DFT results

Q: What does LAK give for Ti₂La₃N₃O₄ [#119] ((001) biaxial strain, ε = -1.5%)?
A: The theoretical energy gap is 1.68 eV.

Q: What does HSE03 give for a sheet of cadmium monoxide (CdO)?
A: The theoretical energy gap is 0.89 eV.

Task: estimate the MACE-MPA-0 (machine-learned potential) result for HfAl₂CaO₆ [#121] (remark: without LO-TO splitting).
Answer: highest-frequency Γ mode without LO–TO splitting 787 1/cm

Task: estimate the GGA-PBE result for W3MoO12 [Pmm2] (+2.4% uniaxial strain along [010]) (remark: doubtful).
Answer: direction-averaged hole mass mh (harmonic mean) 1.710 m_e

Task: estimate the GGA-PBE result for Au₆BSi₂ [#189].
Answer: average volume per atom 17.2 Å³ per atom

Q: What does GGA-PBE give for Cu₃InO₂ [#67] (remark: doubtful: it includes the strain energy of another functional's geometry)?
A: The enthalpy of formation is -0.41 eV atom⁻¹.

Q: What does GGA-PBEsol give for PdCdO₂ [#123]?
A: The lowest optical-branch frequency at the BZ center (negative for an imaginary mode) is -203.4 1/cm.

Q: What does r²SCAN give for Zn₂Hg₂PbS₅ [#44] (in the unit cell of CdHg₂Zn₂S₅)?
A: The theoretical minimum direct band gap is 1.731 eV.

Task: estimate the PET-OMAD-S+D3(BJ) (machine-learned potential) result for Hg₃Cd₃Mg₂Se₈ [#16].
Answer: average volume per atom 27.0 Å³ per atom

Q: What does revPBE give for ZnCs₂S₂ [#72]?
A: The enthalpy of formation is -1.21 eV atom⁻¹.

Task: estimate the HSE06@PBE result for SnGe2SiO8 [P3].
Answer: theoretical energy gap 4.72 eV

Task: estimate the LDA result for Ge2Bi2Te5 [R3m] (-0.5% uniaxial strain along [1-100]).
Answer: strain energy 0.149 meV per atom and uniaxial normal stress (compression negative) -0.304 GPa

Task: estimate the GGA-PBE result for PdTeSe [#14].
Answer: average volume per atom 23.2 Å³ per atom

Task: estimate the MACE-MPA-0 (machine-learned potential) result for ZnCdSe₂ [#115] ((001) biaxial strain, ε = +3%).
Answer: strain energy 6.575 meV per atom and mean in-plane normal stress in the tension-positive convention 1.284 GPa

Q: What does GGA-PBEsol give for Cd₄MgSe₅ [#119] (uniaxial [110] strain of +1%)?
A: The mean transverse normal strain is -0.421 %.

Task: estimate the GGA-PBE result for Sn3C2Ge [P3m1].
Answer: enthalpy of formation 0.78 eV atom⁻¹

Q: What does PET-OMat-S (machine-learned potential) give for LaInGe [P-6m2]?
A: The lowest optical-branch frequency at the BZ center (negative for an imaginary mode) is -56.71 1/cm.

Task: estimate the GFN1-xTB (tight binding) result for Al₂Ga₂SbAs₃ [#160] ((112̄0) biaxial strain, ε = +1.5%).
Answer: strain energy 3.498 meV per atom and mean in-plane normal stress in the tension-positive convention 1.585 GPa

Experiment gives Cr2S3 (R-3) a band gap of 0.98 eV (powder, UV-Vis absorption).
Q: What does HSE03 give for rhombohedral dichromium trisulfide [#148]?
A: The theoretical energy gap is 1.14 eV.

Task: estimate the r²SCAN result for Zr₃SiO₈ [#215] (+3.6% axial strain along [110] at fixed cross-section).
Answer: conduction-band effective mass 2.82 m_e

Q: What does LDA give for AlInO₃ [#155]?
A: The enthalpy of formation is -2.62 eV atom⁻¹.

Q: What does GGA-PBEsol give for CaCu5-type lanthanum pentanickel ((0001) biaxial strain, ε = -0.8%)?
A: The net spin moment is 0.23 μB/atom.

In experiments on unstrained CuS (P63/mmc), the volume is 16.96 Å³/atom (295 K, diffraction).
Task: estimate the r²SCAN result for cupric sulfide (CuS) [#131] (uniaxial [110] strain of +1.5%).
Answer: average volume per atom 17.8 Å³ per atom

Q: What does PBE0 give for HfSi₂O₆ [#21]?
A: The theoretical energy gap is 7.41 eV.